First-principles data

zinc-blende boron phosphide (space group #216) by the study of doping limits (r2SCAN, against HSE06's band edges) -> p-type doping limit above the valence-band top -0.94 eV, n-type doping limit below the conduction-band bottom -1.03 eV
Cu2MgGeTe4 (space group I-4) by HSE06 with spin-orbit coupling -> calculated band gap 0.44 eV
potassium tetrachromate(001) surface (space group #14), no spin by r2SCAN meta-GGA -> surface energy 0.20 J/m2
Hf3Zr3Ta2O6N2S8 (space group P1) by r2SCAN meta-GGA -> shear modulus 63 GPa, Young's modulus 166 GPa
AgGa2Yb (space group #62) by r2SCAN meta-GGA -> volume 19.2 Å³/atom
F42PbPd7Zn6 (space group #148) by r2SCAN meta-GGA -> Debye mean of the sound speeds 2.33 km/s, highest sound speed in any direction 4.70 km/s, lowest sound speed in any direction 1.68 km/s, acoustic impedance of a polycrystal 19.0 MRayl, least lattice thermal conductivity at 300 K by Cahill's model 0.79 W/(m K)
orthorhombic ruthenium diboride by r2SCAN meta-GGA -> shear modulus 181 GPa, Young's modulus 451 GPa [experiment: Young's modulus 366 GPa (polycrystal, nanoindentation)]
Al2MgN4Si(010) surface (space group #7) by r2SCAN meta-GGA (remark: on (010), C next to Al, H to N) -> energy of CH4's fragments side by side in r2SCAN -1.37 eV